Relaxed structures from a DFT study of Na on B's site in BAs (F-43m); Na relaxed off the site, like an interstitial beside a vacancy

They can include metastable forms, forms that only their symmetry keeps from distorting, and reference structures, such as a clean host or a free molecule. Many lattices were held, and may come from another functional.

A supercell with the defect (32 As, 31 B and 1 Na atoms, charge -2), relaxed in r2SCAN:
64
Lattice="0 9.573 0 -9.573 0 0 0 0 9.573" pbc="T T T"
B -7.115 2.427 0.011
B -2.427 7.115 0.011
Na -0.957 0.957 0.956
As -8.186 1.242 1.241
As -3.616 1.183 1.182
As -5.959 3.613 1.183
As -1.183 3.616 1.182
As -8.366 5.986 1.19
As -3.612 5.959 1.183
As -1.242 8.186 1.241
As -5.986 8.366 1.19
B -7.115 0.012 2.426
B -9.47 2.435 2.434
B -4.784 2.39 2.389
B -7.172 4.789 2.388
B -2.39 4.784 2.389
B -0.011 7.115 2.426
B -4.788 7.172 2.388
B -2.435 9.471 2.434
As -5.959 1.184 3.612
As -1.183 1.183 3.615
As -8.364 3.626 3.624
As -3.582 3.582 3.581
As -5.987 5.988 3.59
As -1.184 5.959 3.612
As -8.373 8.373 3.572
As -3.625 8.364 3.624
B -7.172 2.389 4.788
B -2.39 2.39 4.783
B -9.569 4.805 4.804
B -4.785 4.785 4.784
B -7.186 7.186 4.795
B -2.389 7.172 4.788
B -9.56 9.56 4.792
B -4.805 9.569 4.804
As -8.366 1.191 5.985
As -3.612 1.184 5.958
As -5.987 3.591 5.986
As -1.184 3.613 5.958
As -8.391 6.001 5.999
As -3.591 5.988 5.986
As -6 8.392 5.999
As -1.191 8.366 5.985
B -2.427 0.012 7.114
B -0.011 2.427 7.114
B -4.788 2.389 7.171
B -7.186 4.796 7.185
B -2.389 4.789 7.171
B -9.541 7.207 7.206
B -4.796 7.187 7.185
B -7.207 9.541 7.206
As -1.242 1.242 8.185
As -5.986 1.191 8.365
As -8.373 3.574 8.372
As -3.625 3.625 8.363
As -6 6.001 8.391
As -1.191 5.986 8.365
As -3.573 8.373 8.372
As -8.467 8.468 8.466
B -2.435 2.435 9.469
B -7.207 7.207 9.54
B -9.56 4.793 9.559
B -4.805 4.805 9.568
B -4.793 9.56 9.559

A supercell with the defect (108 As, 107 B and 1 Na atoms, charge -2), relaxed in r2SCAN:
216
Lattice="0 14.3596 0 -14.3596 0 0 0 0 14.3596" pbc="T T T"
B -9.572 0 0.001
B -11.888 2.443 0.012
B -9.541 4.815 0.004
B -4.815 9.543 0.002
B 0 9.573 0
B -2.441 11.888 0.01
Na -0.9 0.905 0.897
As -8.374 1.195 1.196
As -3.606 1.18 1.18
As -10.725 3.628 1.189
As -5.981 3.59 1.19
As -1.18 3.606 1.18
As -13.155 5.985 1.194
As -8.361 5.995 1.195
As -3.591 5.981 1.19
As -10.764 8.376 1.196
As -5.995 8.362 1.194
As -1.195 8.374 1.195
As -3.627 10.726 1.188
As -13.156 10.767 1.195
As -8.376 10.764 1.196
As -10.767 13.156 1.195
As -5.984 13.155 1.193
As -12.936 1.267 1.274
As -1.266 12.939 1.266
B -11.883 0.011 2.446
B -14.257 2.435 2.435
B -9.56 2.398 2.398
B -4.781 2.386 2.386
B -11.949 4.797 2.393
B -7.174 4.787 2.391
B -2.386 4.782 2.386
B -14.356 7.178 2.391
B -9.566 7.182 2.393
B -4.786 7.175 2.391
B -11.965 9.568 2.389
B -7.18 9.567 2.392
B -2.396 9.562 2.396
B -0.01 11.888 2.442
B -9.567 11.966 2.39
B -4.796 11.95 2.393
B -2.431 14.256 2.431
B -7.177 14.356 2.391
As -10.723 1.188 3.63
As -5.981 1.19 3.591
As -1.18 1.179 3.605
As -13.143 3.625 3.625
As -8.368 3.59 3.591
As -3.581 3.581 3.581
As -10.762 5.989 3.592
As -5.978 5.979 3.588
As -1.19 5.981 3.591
As -13.161 8.373 3.594
As -8.376 8.377 3.592
As -3.59 8.369 3.59
As -1.188 10.726 3.627
As -10.769 10.77 3.587
As -5.988 10.762 3.592
As -3.622 13.142 3.623
As -13.157 13.158 3.575
As -8.372 13.161 3.594
B -9.54 0.003 4.816
B -11.949 2.394 4.797
B -7.174 2.392 4.786
B -2.386 2.386 4.781
B -14.348 4.809 4.808
B -9.568 4.786 4.787
B -4.78 4.781 4.78
B -11.961 7.182 4.79
B -7.177 7.178 4.785
B -2.391 7.175 4.786
B -0.002 9.543 4.815
B -9.573 9.575 4.787
B -4.786 9.569 4.786
B -11.967 11.968 4.785
B -7.18 11.963 4.789
B -2.392 11.95 4.796
B -14.344 14.346 4.791
B -4.807 14.348 4.807
As -13.155 1.193 5.985
As -8.362 1.194 5.997
As -3.591 1.19 5.981
As -10.762 3.591 5.99
As -5.979 3.588 5.979
As -1.19 3.59 5.981
As -13.16 5.997 5.998
As -8.374 5.983 5.984
As -3.588 5.979 5.978
As -10.769 8.379 5.986
As -5.983 8.374 5.983
As -1.194 8.362 5.995
As -13.161 10.764 5.986
As -8.379 10.769 5.986
As -3.592 10.762 5.988
As -10.764 13.161 5.986
As -5.996 13.161 5.996
As -1.193 13.155 5.985
B -14.356 2.392 7.177
B -9.567 2.392 7.183
B -4.786 2.392 7.174
B -11.962 4.789 7.182
B -7.178 4.785 7.178
B -2.391 4.787 7.174
B -14.358 7.187 7.186
B -9.572 7.18 7.181
B -4.785 7.178 7.177
B -11.964 9.575 7.185
B -7.18 9.572 7.18
B -2.392 9.567 7.18
B -14.356 11.962 7.182
B -9.575 11.965 7.186
B -4.789 11.963 7.18
B -11.962 14.357 7.183
B -7.185 14.357 7.185
B -2.391 14.356 7.177
As -10.765 1.195 8.378
As -5.997 1.194 8.361
As -1.196 1.195 8.374
As -13.162 3.593 8.374
As -8.378 3.591 8.378
As -3.591 3.59 8.368
As -10.77 5.985 8.381
As -5.984 5.983 8.374
As -1.195 5.995 8.361
As -13.164 8.379 8.38
As -8.379 8.378 8.379
As -3.591 8.377 8.376
As -10.774 10.773 8.385
As -5.986 10.769 8.38
As -1.196 10.764 8.376
As -13.163 13.162 8.38
As -8.38 13.165 8.38
As -3.594 13.161 8.372
B -4.817 0.003 9.54
B -0.004 4.816 9.541
B -0.001 0 9.572
B -11.967 2.388 9.57
B -7.183 2.392 9.567
B -2.397 2.398 9.56
B -9.575 4.786 9.575
B -4.787 4.786 9.568
B -11.965 7.185 9.575
B -7.181 7.18 9.572
B -2.393 7.182 9.566
B -14.354 9.573 9.572
B -9.575 9.576 9.576
B -4.787 9.575 9.573
B -11.969 11.969 9.583
B -7.186 11.965 9.575
B -2.389 11.966 9.567
B -9.573 14.352 9.573
As -3.631 1.188 10.723
As -1.189 3.628 10.725
As -13.159 1.192 10.77
As -8.378 1.195 10.766
As -10.771 3.585 10.771
As -5.99 3.591 10.762
As -13.162 5.985 10.765
As -8.381 5.985 10.77
As -3.592 5.989 10.762
As -10.774 8.384 10.774
As -5.986 8.38 10.769
As -1.196 8.376 10.764
As -13.178 10.779 10.78
As -8.385 10.773 10.774
As -3.587 10.77 10.77
As -10.781 13.177 10.781
As -5.986 13.161 10.764
As -1.195 13.156 10.767
B -2.446 0.011 11.883
B -4.797 2.394 11.949
B -0.012 2.443 11.887
B -2.393 4.797 11.949
B -9.57 2.388 11.967
B -11.968 4.784 11.969
B -7.182 4.789 11.962
B -14.357 7.183 11.961
B -9.575 7.185 11.965
B -4.79 7.182 11.962
B -11.968 9.583 11.969
B -7.185 9.575 11.964
B -2.389 9.568 11.965
B -14.333 11.988 11.986
B -9.583 11.969 11.969
B -4.785 11.968 11.967
B -11.99 14.331 11.99
B -7.183 14.357 11.962
As -1.275 1.269 12.934
As -3.626 3.625 13.143
As -10.77 1.192 13.159
As -5.985 1.193 13.155
As -13.16 3.573 13.16
As -8.374 3.593 13.162
As -10.765 5.984 13.162
As -5.998 5.997 13.16
As -1.194 5.985 13.155
As -13.162 8.379 13.162
As -8.38 8.379 13.164
As -3.594 8.373 13.161
As -10.78 10.779 13.178
As -5.986 10.764 13.161
As -1.194 10.767 13.156
As -13.248 13.243 13.248
As -8.38 13.162 13.163
As -3.575 13.158 13.157
B -2.435 2.435 14.256
B -14.345 4.793 14.345
B -4.808 4.809 14.348
B -11.986 11.988 14.333
B -4.792 14.346 14.344
B -7.177 2.392 14.356
B -11.961 7.183 14.357
B -7.186 7.187 14.358
B -2.391 7.178 14.356
B -9.572 9.573 14.354
B -7.182 11.962 14.357

A supercell with the defect (32 As, 31 B and 1 Na atoms, charge -2), relaxed in HSE06 with r2SCAN's correction to the forces for the k-mesh:
64
Lattice="0 9.5368 0 -9.5368 0 0 0 0 9.5368" pbc="T T T"
B -7.08 2.42 0.002
B -2.419 7.082 0.003
Na -0.924 0.924 0.924
As -8.138 1.244 1.245
As -3.596 1.174 1.176
As -5.933 3.596 1.178
As -1.176 3.593 1.176
As -3.598 5.93 1.178
As -8.332 5.959 1.184
As -1.249 8.136 1.249
As -5.961 8.329 1.184
B -7.08 0.005 2.418
B -9.435 2.423 2.421
B -4.761 2.378 2.376
B -7.141 4.767 2.376
B -2.376 4.762 2.376
B -4.766 7.143 2.376
B -0.004 7.082 2.419
B -2.422 9.438 2.422
As -5.933 1.176 3.597
As -1.176 1.174 3.596
As -8.332 3.608 3.61
As -3.567 3.564 3.567
As -1.178 5.93 3.598
As -5.963 5.961 3.576
As -8.339 8.337 3.558
As -3.611 8.329 3.611
B -7.14 2.379 4.765
B -2.376 2.378 4.761
B -9.529 4.786 4.785
B -4.762 4.765 4.762
B -2.376 7.143 4.766
B -7.155 7.157 4.774
B -9.52 9.522 4.77
B -4.784 9.531 4.784
As -3.597 1.176 5.933
As -1.178 3.595 5.933
As -8.331 1.183 5.96
As -5.963 3.575 5.963
As -8.358 5.976 5.978
As -3.576 5.961 5.963
As -1.184 8.329 5.961
As -5.977 8.356 5.977
B -2.418 0.005 7.08
B -4.765 2.379 7.14
B -0.002 2.42 7.08
B -2.376 4.767 7.141
B -7.155 4.777 7.155
B -9.503 7.179 7.177
B -4.774 7.157 7.155
B -7.175 9.506 7.175
As -1.245 1.244 8.139
As -5.96 1.183 8.331
As -8.339 3.557 8.339
As -3.61 3.608 8.332
As -1.184 5.959 8.332
As -3.558 8.337 8.339
As -5.978 5.976 8.358
As -8.439 8.439 8.439
B -2.421 2.423 9.435
B -9.52 4.772 9.52
B -4.785 4.786 9.528
B -7.177 7.179 9.503
B -4.77 9.522 9.52

A supercell with the defect (32 As, 31 B and 1 Na atoms, charge -2), relaxed in PBEsol with r2SCAN's correction to the forces for the k-mesh:
64
Lattice="0 9.5552 0 -9.5552 0 0 0 0 9.5552" pbc="T T T"
B -7.093 2.423 0.001
B -2.421 7.095 0.002
Na -0.934 0.937 0.934
As -8.155 1.235 1.239
As -3.602 1.175 1.178
As -5.945 3.601 1.18
As -1.178 3.601 1.178
As -3.604 5.942 1.18
As -8.346 5.97 1.186
As -1.238 8.156 1.238
As -5.97 8.344 1.186
B -7.093 0.002 2.422
B -9.451 2.426 2.424
B -4.77 2.382 2.38
B -7.154 4.776 2.38
B -2.38 4.77 2.38
B -0.002 7.095 2.421
B -4.773 7.155 2.381
B -2.423 9.452 2.423
As -5.944 1.178 3.604
As -1.178 1.175 3.602
As -8.348 3.617 3.617
As -3.574 3.571 3.574
As -1.18 5.942 3.604
As -5.974 5.972 3.584
As -3.617 8.345 3.617
As -8.354 8.352 3.564
B -7.154 2.383 4.773
B -2.38 2.381 4.77
B -9.547 4.797 4.796
B -4.772 4.773 4.772
B -7.169 7.171 4.785
B -2.382 7.155 4.773
B -9.538 9.539 4.778
B -4.795 9.549 4.795
As -3.604 1.178 5.944
As -1.18 3.601 5.945
As -8.346 1.183 5.971
As -5.974 3.581 5.974
As -8.375 5.991 5.993
As -3.584 5.972 5.974
As -1.186 8.344 5.97
As -5.992 8.373 5.992
B -2.422 0.002 7.093
B -0.001 2.423 7.094
B -4.773 2.383 7.154
B -7.169 4.786 7.169
B -2.381 4.776 7.154
B -9.522 7.2 7.196
B -4.785 7.171 7.169
B -7.195 9.523 7.195
As -1.239 1.235 8.156
As -5.971 1.183 8.346
As -3.617 3.617 8.348
As -1.186 5.97 8.346
As -8.355 3.562 8.355
As -5.993 5.991 8.375
As -3.564 8.352 8.354
As -8.474 8.476 8.474
B -2.424 2.426 9.451
B -9.538 4.781 9.537
B -4.796 4.798 9.547
B -7.196 7.2 9.522
B -4.778 9.539 9.538
